DFT results

According to GGA-PBEsol, rhombohedral tin oxide (SnO2) (#155) has a calculated smallest direct gap of 2.021 eV. As measured, SnO2 (rutile, P42/mnm) has a band gap of 3.7 eV. According to GGA-PBEsol, cubic perovskite CsHgF3 (#221) has a calculated smallest direct gap of 2.779 eV. According to GW (G₀W₀@PBE), trigonal ordered In0.5Ga0.5N (#156) (external pressure of 2 GPa) has a calculated smallest direct gap of 0.859 eV. As measured, In0.5Ga0.5N (alloy, wurtzite, P63mc) has a band gap of 1.75 eV (film, 295 K, optical absorption). According to HSE06@PBE, rhombohedral ordered In1.5Al0.5O3 (#146) has a calculated smallest direct gap of 3.212 eV. At the GGA-PBEsol level, La2YTaO7 (Cmmm) shows a calculated smallest direct gap of 3.275 eV. According to PW91, RbAlF4 (P4/mmm) has a calculated smallest direct gap of 7.670 eV. According to HSEsol, HfSiC2 (P3m1) has a calculated smallest direct gap of 1.570 eV. According to GGA-PBE, monoclinic Si2GeO6 (#5) (+0.75% [100] uniaxial strain) has a calculated smallest direct gap of 4.728 eV.